Simulation summary

formula; symmetry; system; method; remark; theoretical band gap [eV]; measured
ZrNa₂TeO₆; P2₁/c; -; DFT-HSE06; -; 4.7; -
Cs2MnSnCl6; Fm-3m; -; DFT-HSE06; -; 3.5; -
GaScTe₂Se; P2₁/c; -; r2SCAN+rVV10; -; 1.1; -
zinc-blende gallium(III) arsenide; F4̄3m; -; DD-RSH-CAM with spin-orbit coupling; -; 1.4; band gap = 1.42 eV (300 K, bulk)
MoV₂O₈; P2₁/m; -; DFT-HSE06; -; 3.0; -
Mg₃SbP; P2₁/m; -; r2SCAN+rVV10; -; 0.9; -
Ge₂Se₅; I4/mcm; -; r2SCAN+rVV10; -; 0.0; -
ordered GeTe₀.₅S₀.₅; Pmc2₁; -; G0W0 with spin-orbit coupling; -; 1.1; -
Cr₉Cd₃TeS₁₅; Pm; -; DFT-HSE06; -; 1.3; -
Sn₂In₂O₅; P2/c; -; r2SCAN+rVV10; -; 2.1; -
Sb₂TeS₂; R3m; -; r2SCAN+rVV10; -; 0.8; -
BaHg₂As₂O₈; C2/m; -; DFT-HSE06; -; 3.1; -
Bi2SnTe6; P2/c; no spin; r2SCAN+rVV10; -; 0.3; -
K2ZnSb2Te5; Pnma; -; HSEsol; -; 1.1; -
tantalum dinitride (TaN₂); Immm; -; DFT-r2SCAN; -; 0.0; -
Cr₂ThSi₂; I4/mmm; -; DFT-r2SCAN; -; 0.0; -
VRh₂O₆; P4₂/mnm; -; DFT-HSE06; -; 0.0; -
ordered Mg₀.₇₅Zn₀.₂₅O; Pm3̄m; -; DFT-HSE06; -; 4.2; -
Fe₈ScTb₂PrSi₄C₄; C2/c; -; DFT-r2SCAN; 4f levels left out; 0.0; -
RuGdO₄; Pc; -; DFT-HSE06; -; 2.2; -
ZrY₄Si; P4mm; -; DFT-r2SCAN; -; 0.0; -
V3MnO; Pm-3m; no spin; DFT-r2SCAN; -; 0.0; -
In₂Zn₂Se₅; C2; -; r2SCAN+rVV10; -; 1.4; -
AlGaO₃; Pna2₁; -; DFT-HSE06; -; 5.5; AlGaO3 (alloy, R-3c): band gap = 6.45 eV (film, XPS energy-loss onset)
MgCr3S4; C2/c; -; DFT-r2SCAN; -; 0.2; -
VPt2Al3; Pmma; -; DFT-r2SCAN; -; 0.0; -
Ti₃GaO₆; P1̄; -; r2SCAN+U; -; 0.0; -
CrTeBr; I4₁md; -; DFT-HSE06; -; 1.1; -
WMgNa₄O₆; C2; -; DFT-HSE06; -; 5.1; -
NiAl2O5; P-1; -; r2SCAN+U; -; 1.4; -
SnIn₂Te; Pmma; -; DFT-r2SCAN; -; 0.0; -
MoRuAu₂O₆; Pc; -; DFT-r2SCAN; -; 0.3; -